Calculated properties

TiSi [Cmmm], (100) surface, 10.8 Å film
functional: r2SCAN
theoretical band gap: 0.00 eV
experiment: bulk TiSi (Pnma): band gap 0 eV (metallic, no gap)

Au$_{3}$CuIn$_{2}$ [P4mm]
functional: WC
theoretical band gap: 0.00 eV

ordered KBr$_{0.5}$I$_{0.5}$ [P4/mmm]
functional: HSE06
theoretical band gap: 4.15 eV

Mo$_{3}$SeS$_{5}$, ultrathin sheet
functional: HSE06
theoretical band gap: 2.12 eV

NaCl-type lithium fluoride(001) slab, 17.6 Å slab
functional: LDA
theoretical band gap: 7.17 eV
experiment: bulk LiF (Fm-3m): optical gap 12.61 eV (at an unstated temperature)

4H-SiC [P63mc]
functional: GLLB-SC
theoretical band gap: 3.64 eV
experiment: band gap 3.26 eV (4H, 300 K)

antifluorite disodium selenide [Fm$\bar{3}$m]
functional: HSE06@PBE
theoretical band gap: 2.96 eV

zirconium nitride fluoride (ZrNF) [F$\bar{4}$3m]
functional: HSE06
theoretical band gap: 4.69 eV

diantimony tritelluride (Sb$_{2}$Te$_{3}$) [R$\bar{3}$m]
functional: RPBE+D3
theoretical band gap: 0.00 eV
experiment: band gap 0.3 eV (rhombohedral)

α-quartz GeO2 [P3221], (0001) surface, 7.7 Å film
functional: PBE0@PBE
theoretical band gap: 5.10 eV
experiment: bulk GeO2 (hexagonal, quartz type, P3121): band gap 6.6 eV

ZrTi3Se8, sheet
functional: PBEsol
theoretical band gap: 0.00 eV

BeZnSTe [Cm], (010) surface, 5.8 Å film
functional: HSE06@PBE
theoretical band gap: 2.46 eV

ordered Hf$_{0.5}$Zr$_{0.5}$Se$_{2}$, ultrathin sheet
functional: HSE06
theoretical band gap: 1.22 eV

Ba$_{2}$CaOsO$_{6}$ [Fm$\bar{3}$m]
functional: revPBE
theoretical band gap: 0.00 eV

W$_{3}$S$_{5}$Te [Cm], ultrathin sheet, 1 monolayer
functional: HSE06@PBE
theoretical band gap: 2.31 eV

barium tellurite (BaTeO$_{3}$) [P2$_{1}$/m]
functional: PBEsol
theoretical band gap: 2.48 eV
experiment: band gap 3.7 eV (powder, diffuse reflectance)